Calculated properties

Q: What does SOGGA give for SnCoGe [F$\bar{4}$3m]?
A: The frequency of the lowest Γ-point optical mode (negative values denote imaginary frequencies) is 162.0 1/cm.

Task: estimate the r2SCAN result for PbZrO$_{3}$ [Imma].
Answer: cell volume per atom 14.2 A^3/atom
Experimentally, PbZrO3 (Pbam) has a volume of 14.27 Å³/atom (100 K, diffraction).

Task: estimate the PBEsol result for ordered Cd$_{0.5}$Hg$_{0.5}$Se [Cm] (-1.5% biaxial strain in the (001) plane) (remark: without LO-TO splitting).
Answer: top zone-centre optical mode 185 1/cm

Task: estimate the PBEsol result for CdZn3O4 [P-4m2] (-0.5% uniaxial strain along [001]).
Answer: frequency of the lowest Γ-point optical mode (negative values denote imaginary frequencies) 63.53 1/cm

Q: What does TASK give for rhombohedral MoS$_{2}$ (+3.6% shear strain between [1-100] and [0001])?
A: The calculated minimum direct band gap is 2.013 eV.

Task: estimate the PBEsol result for Sr$_{2}$IrCd [Cm] (+0.75% biaxial strain in the (001) plane).
Answer: cell volume per atom 34.4 A^3/atom

Task: estimate the PBEsol result for PdSiGe [Pmn2$_{1}$].
Answer: Debye temperature from elastic wave velocities 353.5 K

Task: estimate the optPBE-vdW result for Al2PSb [P-4m2] (-1% biaxial strain in the (110) plane).
Answer: calculated minimum direct band gap 0.676 eV